First-principles data

rock-salt ZrN in Fm3̄m by DFT (PBEsol) → atomic volume 12 Å³ per atom; vs experiment: volume = 11.99 Å³/atom (diffraction)
Ca1 Ge1 Ru2 Si1 in I4mm by SCAN → density of states N(E) averaged over approximately E_F ± 0.4 eV 0.416 states/eV per atom
SnPbO2 in Pmm2, 3 + 3 superlattice by HSE12s → calculated bandgap 0.5 eV
TiSnSe2S2 in Cm, 1 + 1 superlattice by rev-vdW-DF2 → ΔE_f -0.8 eV/atom
Co1 Nb1 Ta1 in P4/nbm, periodic 2/2 multilayer by DFT (PBEsol) → θ_D from elastic constants 341.6 K
Au1 O2 Rh1 in R3̄m by r2SCAN meta-GGA → unit cell dimension a 3.100 Å, cell parameter along the c axis 18.38 Å, mass density 10.81 g cm⁻³, average distance from each atom to its closest neighbor 2.053 Å, average distance from Rh to its 6 nearest neighbors 2.049 Å
P1 Si1, isolated sheet, double layer, 180° relative rotation, P facing a hollow of the other layer by rVV10 → ionization potential 5.5 eV
As1 Ga2 P1 in Pca2₁, periodic 2/2 multilayer by DFT (PBEsol) → electron band mass 0.15 mₑ
Al1 Co1 Ru1 Ta1 in F4̄3m by r2SCAN meta-GGA → ΔE_f -0.6 eV/atom
Ge2InGaBi2Se2 in P3m1, 2 + 2 superlattice by rev-vdW-DF2 → ΔE_f -0.2 eV/atom
Ag4Si2TeSSe4 in Cm, 1 + 1 superlattice by LAK → directionally averaged hole effective mass (harmonic mean) 0.773 mₑ, median photon energy hν for optical transitions 5.129 eV
Cd2 Ge1 N4 Si1 in I4̄, periodic 1/1 multilayer by PBEsol+D3(BJ) → directionally averaged hole effective mass (harmonic mean) 1.050 mₑ
Ga1 In1 P2 in P3m1, periodic 1/1 multilayer by r2SCAN meta-GGA → atomic volume 23 Å³ per atom
Ta3 Zn1 in Pm3̄n by MS-B86bl → density of states N(E) averaged over approximately E_F ± 0.4 eV 1.210 states/eV per atom
AlB2-type VB2 in P6/mmm by DFT (PBEsol) → atomic volume 8 Å³ per atom; vs experiment: volume = 7.93 Å³/atom (295 K, diffraction)
Al2 Cl2 S1 Se1 in Pm by r²SCAN+D3(BJ) (remark: doubtful) → directionally averaged hole effective mass (harmonic mean) 0.894 mₑ